At the RS-DDH level, CsKAuSb (space group P21/m) (at 2 GPa) shows a theoretical min. direct gap of 1.546 eV.
At the GGA-PBEsol level, MoZr2C3 (space group P3m1) shows a frequency of the lowest Γ-point optical mode (negative values denote imaginary frequencies) of 66.81 cm⁻¹.
According to HSE12s, Rh2Co3Ni (space group C2/m) has a net magnetic moment μ of 1.66 μB per atom.
At the r2SCAN+D3(BJ) level, layered hexagonal MgMoN2 (+6.75% shear strain between [0001] and [11-20]) shows a static k value of 15.9.
According to GGA-PBEsol, Zr3MoPt2 (space group P4/mmm) has a frequency of the lowest Γ-point optical mode (negative values denote imaginary frequencies) of 52.84 cm⁻¹.
At the SCAN+rVV10 level, PtS (space group P4_2/mmc) (-0.8% biaxial strain in the (110) plane) shows a V/N of 18.0 Å³/atom. In the lab, unstrained PtS (P42/mmc) shows a volume of 18.36 Å³/atom (diffraction).
According to SevenNet-l3i5 (machine-learned potential), PbCl2 (space group P21/m) (+1% biaxial strain in the (100) plane) has an energy difference ΔE with respect to the unstrained lattice of 0.566 meV/atom and a mean biaxial stress (tension positive) of 0.290 GPa.
At the r²SCAN level, ordered In0.6Al0.4P0.8Sb0.2 (space group R3m) (on the lattice of In3Ga2P4Sb) shows a density of states N(E) averaged over approximately EF ± 0.2 eV of 0.036 states/eV per atom.